First-principles data

At the r²SCAN level, Cd₂MgZn₆ [C2/m] shows a density of states within about 0.2 eV of the Fermi level of 0.235 states/eV per atom.
At the AM05 level, Cr3GaC2 [P63/mmc] shows a net moment of 0.44 μB/atom.
According to AM05, MoNb₂P₅Ta₂ [P6̄m2] (P6̄m2 site ordering, fraction of unlike pairs = 20%) (remark: doubtful: it includes the strain energy of another functional's geometry) has an energy relative to the P-6m2 order with 13% unlike pairs of -3.274 meV/atom.
According to PBEsol, AgInSe₂ [R3̄m] has a volume of 21.7 Å³/atom. Experimentally, AgInSe2 (I-42d) has a volume of 27.27 Å³/atom (diffraction).
According to PET-OMAD-S (machine-learned potential), GaAlSb2 [Pmm2] has an energy of formation of -0.12 eV/atom.
According to PET-OMAD-S+D3(BJ) (machine-learned potential), C₄H₆Cl₁₀Si₄ [P1̄] (pressurized to 2 GPa) has a lowest optical phonon at the zone centre (negative if imaginary) of 57.52 cm⁻¹.
At the PBEsol level, SrCo2O3 [Cmmm] (+2.25% shear strain between [001] and [010]) shows a density of states within about 0.2 eV of the Fermi level of 0.855 states/eV per atom, a spin polarisation near the Fermi level of -73.78 %, an energy relative to the unstrained cell of 0.491 meV/atom and a shear stress of 0.551 GPa.
According to r²SCAN, AlBi₃Ni₁₂ [P4/mmm] has a bulk modulus of 167 GPa.
According to HSE06+D3, Bi₃SbSeTe₅ [R3m] (+3% (0001) biaxial strain) has a volume of 33.8 Å³/atom.
According to PBEsol, Ag₂CdS₃SiTe [Cm] has a mean electron mass of 0.14 m_e.
At the PBEsol level, Mn₃Si [Pm3̄m] shows a volume of 11.1 Å³/atom. Experimentally, Mn3Si (Fm-3m) has a volume of 11.67 Å³/atom (diffraction).
According to PBEsol, MnSn2TaO8 [Imm2] (remark: doubtful: the cell isn't fully relaxed) has an energy of formation of -2.03 eV/atom.
According to r²SCAN+D3(BJ), C₃S₈ [P1̄] (pressurized to 3 GPa) has a lowest optical phonon at the zone centre (negative if imaginary) of 54.17 cm⁻¹.
According to MVS, La2YIn3S6 [C2/m] (+2.25% biaxial strain in the (010) plane, other dimensions held) has a calculated smallest direct gap of 1.925 eV.
According to r²SCAN, NOY₈ [C2] has a lattice constant a of 11.72 Å, a lattice constant b of 5.360 Å, a lattice constant c of 10.54 Å, a density of 4.169 g/cm³, a mean distance to the nearest neighbour of 2.192 Å and a β of the conventional cell of 116.9 °.
At the v2-sregTM level, Ni₂RhW [P4/mmm] (in the TaRhNi₂ lattice) shows a density of states within about 0.2 eV of the Fermi level of 1.107 states/eV per atom, a mean Fermi velocity of 2.404 10⁵ m/s, a spin polarisation near the Fermi level of 15.20 % and a largest spin moment on one atom of 0.347 μB.
According to GLLB-SC, CuN₂P [I4̄2d] ((100) in-plane biaxial strain of +1.6%, no out-of-plane cell relaxation) (remark: doubtful) has a hole mass (harmonic mean over directions) of 1.824 m_e.
At the PBEsol+SOC level, IrLa₆O₁₂ [R3̄] (+3% (0001) biaxial strain) shows a largest spin moment on one atom of 1.309 μB and a largest orbital moment on one atom, in size of 0.115 μB.
According to PBE0, O₃Sc₂ [Pbcn] has a calculated band gap of 6.15 eV. In the lab, O3Sc2 (bixbyite, Ia-3) shows a band gap of 6.3 eV.
At the PBEsol level, Al₂Te₄Zn [P4̄2m] shows a shear modulus (Hill average) of 21.76 GPa, a Young's modulus (Hill average) of 54.83 GPa, an elastic constant C11 of 56.33 GPa, an elastic constant C12 of 32.74 GPa and an elastic constant C13 of 27.02 GPa.
According to rVV10, beta-O [R-3m] (+2% biaxial strain in the (0001) plane) has a net moment of 1.00 μB/atom.
At the PBEsol level, Al₃GaN₃P [Cm] (remark: doubtful: the gap is so narrow that the bands may be inverted) shows a mean electron mass of 0.23 m_e.
According to r²SCAN, MnP-type TeZr [Pnma] (+3% [010]/[001] shear strain) has a density of states within about 0.2 eV of the Fermi level of 0.393 states/eV per atom, an energy relative to the unstrained cell of 3.454 meV/atom and a shear stress of 1.482 GPa.
According to r²SCAN, Hf₂NTi₂ [Cmmm] has a volume of 16.6 Å³/atom.
At the r²SCAN level, MoIr3 [Cmcm] (on the lattice of MnIr3) shows a density of states within about 0.4 eV of the Fermi level of 0.562 states/eV per atom.
At the HSEsol level, NTeU [P4/nmm] shows a calculated band gap of 0.00 eV.
At the PBEsol level, F₆GeNaRb [P312] shows an elastic constant C33 of 28.18 GPa, an elastic constant C44 of 12.78 GPa, a Poisson's ratio (Hill average) of 0.312, a longitudinal speed of sound in a polycrystal of 3.501 km/s, a transverse speed of sound in a polycrystal of 1.829 km/s and an elastic Debye temperature of 235.3 K.
At the HSE12s level, PdSc₂Zr [P4/mmm] shows a density of states within about 0.2 eV of the Fermi level of 0.791 states/eV per atom and a mean Fermi velocity of 3.758 10⁵ m/s.
At the revTPSS level, Ag₂Ba₂Bi₂S₃Se₃ [Pm] shows a calculated band gap of 0.99 eV.
According to r²SCANh, InAl3Sb2As2 [R3m] (-1.5% biaxial strain in the (0001) plane) has a calculated band gap of 0.59 eV.
At the PBEsol level, LiCN [Pnma] shows a mean electron mass of 1.35 m_e.
According to PBEsol, As₂N₂OSTh₄ [C222] has a mean electron mass of 0.32 m_e.